DFT results

The (101) surface of Th2Al (I4/mcm) (11.2 Å film) was studied in r²SCAN+SOC (remark: doubtful: it includes the strain energy of another functional's geometry), where its surface energy equals 1.34 J/m². A (100)-oriented surface of NaAg2SbS4 (I-42m) (film thickness 6.1 Å) was studied in LDA, where its mean distance to the nearest neighbour equals 2.384 Å, its distance between the film's outermost nuclei equals 5.607 Å and its shortest distance between two atoms equals 2.331 Å. A Cl_Se center (site 1 of 2) in WSeS (P-6m2) (25% Cl substitution) was studied in PBE+D3(BJ), where its lattice constant a equals 3.191 Å, its lattice constant c equals 25.12 Å, its mean distance from the doped site to its 3 nearest neighbours equals 2.581 Å and its change in volume per atom equals -0.586 %. Within PBE, Pb substituting for Ga in GaAl2N3 (Cmc21) (1 in 4) is found to have a computed widest gap near the Fermi level of 1.766 eV and a computed gap between filled and empty levels of 0.000 eV. In experiments on GaAl2N3 (alloy, P63mc), the band gap is 4.87 eV (film, optical transmittance and reflectance). A (11-20)-oriented surface of Nb2CN (P3m1) (film thickness 6.5 Å) was studied in PBEsol, where its surface energy equals 1.71 J/m². A 2D sheet of 3R-WS2 (2-layer) was studied in HSE06@PBE (remark: doubtful), where its ionization potential equals 5.53 eV. In experiments on WS2 (R3m), the ionisation energy is 5.74 eV (film, 1 layer). Within PBEsol, Ag2LiCl2Br (P3m1) is found to have a lattice constant a of 3.847 Å and a lattice constant c of 9.402 Å. The (110) surface of Cu2InAl3 (Fmm2) (4.3 Å film) was studied in PET-OMat-S (machine-learned potential), where its surface energy equals 0.85 J/m². Within SevenNet-0+D3(BJ) (machine-learned potential), HfGeZrTiO8 (I-4) is found to have an elastic constant C44 of 50.37 GPa, a highest zone-centre vibration of the computed cell of 739.0 cm⁻¹, an energy of mixing from Hf2ZrTiO8 and Ge2ZrTiO8 in the I-4 structure of -51.67 meV/atom, a Poisson's ratio (Hill average) of 0.381, a longitudinal speed of sound in a polycrystal of 6.483 km/s and a transverse speed of sound in a polycrystal of 2.842 km/s. A 2D sheet of 3R-MoSSe (R3m) (1L) was studied in SCAN (remark: doubtful), where its ionization potential equals 6.23 eV. Within PBEsol, fcc Pb is found to have a volume of 30.0 Å³ per atom. Experimentally, it has a volume of 30.33 Å³/atom (diffraction). The (11-20) surface of Ga2PSb (R3m) (8.3 Å film) was studied in r²SCAN+D3(BJ)-ATM, where its surface energy equals 0.65 J/m². In3AlP3Sb (Amm2) was studied in PBE, where its computed band gap equals 0.21 eV. Within RPBE, Sn substituting for Sc in thortveitite (Sc2Si2O7) (C2/m) (1 in 10) is found to have a net spin moment of the cell of 1 μB and a largest spin moment on one atom of 0.377 μB. Mg2TiGeO6 (R3) was studied in HSE06, where its computed band gap equals 5.09 eV. ordered In0.125Ga0.375Al0.5 (Pm) was studied in LDA (remark: doubtful: it includes the strain energy of another functional's geometry), where its energy of formation equals 0.09 eV per atom. A (100)-oriented surface of CaSb2 (Cmcm) (film thickness 6.8 Å) was studied in PBE, where its density of states within about 0.2 eV of the Fermi level equals 0.502 states/eV per atom. A (010)-oriented surface of CaAg (Cmcm) (film thickness 22.8 Å) was studied in LDA, where its computed band gap equals 0.00 eV. Within PBEsol, a Cd_Al center (4-fold site) in RuCuAl4 (R-3m) (site fraction 1/16) is found to have a substitution energy of 0.91 eV. Within r2SCAN, a (0001)-oriented surface of α-Ga2O3 (film thickness 9.1 Å) is found to have an electron affinity of 3.97 eV. In the lab, Ga2O3 (C2/m) shows an electron affinity of 4 eV (approximate). Within r2SCAN, a Sn_Ge center in Si2CGe (P3m1) (site fraction 1/9) is found to have a lattice constant a of 3.460 Å, a lattice constant c of 5.951 Å, a mean distance from the doped site to its 4 nearest neighbours of 2.437 Å and a change in volume per atom of 1.470 %. Within PBEsol, a (10-10)-oriented surface of NiAs-type CrTe (P6_3/mmc) (film thickness 10.5 Å) is found to have a work function of 4.56 eV. Within PBEsol, a N_C center in ScTaC2 (R-3m) (site fraction 1/14) is found to have a substitution energy of -2.34 eV. Within rev-vdW-DF2, an In_Mo center in ordered W0.5Mo0.5Te2 (P-6m2) (site fraction 1/4) is found to have a lattice constant a of 3.551 Å, a lattice constant c of 14.53 Å, a mean distance from the doped site to its 6 nearest neighbours of 2.970 Å and a change in volume per atom of 4.036 %.